Sr2Pd2In (C2/c, no. 15), +1.6% [001] uniaxial strain
functional: PET-OMat-S (machine-learned potential)
volume: 26 Å³ per atom
measured: unstrained Sr2Pd2In (C2/c): volume = 25.54 Å³/atom (diffraction)

magnesium phosphide (Mg3P2) (Pn-3m, no. 224)
functional: PBE
volume: 22 Å³ per atom
measured: volume = 20.75 Å³/atom (diffraction)

Ti3W4 (Fmmm), -0.8% uniaxial strain along [001]
functional: PBE
lattice constant a: 3.176 Å
lattice constant b: 4.564 Å
lattice constant c: 31.55 Å
density: 12.76 g/cm³
mean distance to the nearest neighbour: 2.722 Å
shortest distance from Ti to its first shell of neighbours: 2.725 Å

NaCl-type cadmium sulfide
functional: PET-OMAD-S (machine-learned potential)
volume: 20 Å³ per atom
measured: CdS (F-43m): volume = 24.81 Å³/atom (diffraction)